With PBE+D3(BJ), we obtain for hexagonal tin carbide [P6_3/mmc, #194] a volume of 22.4 Å³ per atom.
With rev-vdW-DF2, we obtain for monoclinic ordered PbS0.25Se0.75 [Pm, #6] (at 2 GPa) a volume of 27.1 Å³ per atom.
With PET-OMat-S (machine-learned potential), we obtain for hexagonal BVC2 [P6_3mc, #186] a volume of 9.1 Å³ per atom.
Calculations on orthorhombic Al2CuTi [Imm2, #44] (+1.5% uniaxial strain along [010]) with PBEsol yield a volume of 14.8 Å³ per atom.
With PBE+D3(BJ), we obtain for tetragonal SnCdO2 [P4mm, #99] a volume of 17.0 Å³ per atom.
With PET-OMat-S (machine-learned potential), we obtain for hexagonal GaInLa [P-6m2, #187] (+1.5% biaxial strain in the (10-10) plane) a volume of 27.5 Å³ per atom.
Calculations on rhombohedral SnCdS3 [R3m, #160] with PBE+D3(BJ) yield a volume of 21.6 Å³ per atom.
Calculations on trigonal Sc2Ge2Se2S3 [P3m1, #156] with LDA yield a volume of 20.4 Å³ per atom.
Calculations on trigonal ScGe2SbTe5 [P3m1, #156] with LDA yield a volume of 27.6 Å³ per atom.
As measured, LaTaO4 (Cmc21) has a volume of 13.70 Å³/atom (diffraction). With MACE-MPA-0+D3(BJ) (machine-learned potential), we obtain for LaTaO4 [P-4m2] a volume of 12.4 Å³ per atom.
Calculations on orthorhombic Ti3MoSi2Ge2 [Pmm2, #25] with PET-OMAD-S (machine-learned potential) yield a volume of 14.9 Å³ per atom.
With MACE-MPA-0 (machine-learned potential), we obtain for tetragonal NbZrO4 [P-4m2, #115] a volume of 11.3 Å³ per atom.
Calculations on trigonal Ti2YSi2 [P-3m1, #164] with PBEsol yield a volume of 20.2 Å³ per atom.
With PET-OMAD-S (machine-learned potential), we obtain for cubic sodium tetraselenophosphate [I-43m, #217] a volume of 23.6 Å³ per atom.
With PBEsol, we obtain for orthorhombic In2BSb3 [Imm2, #44] (+1.2% uniaxial strain along [001]) a volume of 28.2 Å³ per atom.
With GFN1-xTB (tight binding), we obtain for trigonal MoWS2Se2 [P3m1, #156] (-1.5% biaxial strain in the (0001) plane) a volume of 17.6 Å³ per atom.
Measurements on unstrained BaCu2SnSe4 (Ama2) find a volume of 26.37 Å³/atom (298 K, diffraction). Calculations on orthorhombic CBTSe [Ama2, #40] (-3% biaxial strain in the (001) plane) with PBE yield a volume of 26.4 Å³ per atom.
With PBEsol, we obtain for Si3Ge2Sn [P3m1] a volume of 23.2 Å³ per atom.
In experiments on unstrained CdTe (F-43m), the volume is 34.01 Å³/atom (diffraction). With PBE+D3(BJ), we obtain for wurtzite cadmium telluride [P6_3mc, #186] (-0.5% uniaxial strain along [0001]) a volume of 34.9 Å³ per atom.
With LDA, we obtain for trigonal ordered GaSe0.75S0.25 [P3m1, #156] a volume of 22.9 Å³ per atom.
Calculations on GaAlSe3 [Pmn21] with PBEsol yield a volume of 25.9 Å³ per atom.
Calculations on monoclinic PtTiSi2 [P2_1/m, #11] with PBEsol yield a volume of 15.3 Å³ per atom.
As measured, unstrained SiC (27-layer polytype, R3m) has a volume of 10.34 Å³/atom (diffraction). With EDIP (force field), we obtain for trigonal silicon carbide [P3m1, #156] (-0.75% biaxial strain in the (0001) plane) a volume of 10.3 Å³ per atom.
With r2SCAN, we obtain for tetragonal TiLaMgO4 [I4mm, #107] a volume of 12.4 Å³ per atom.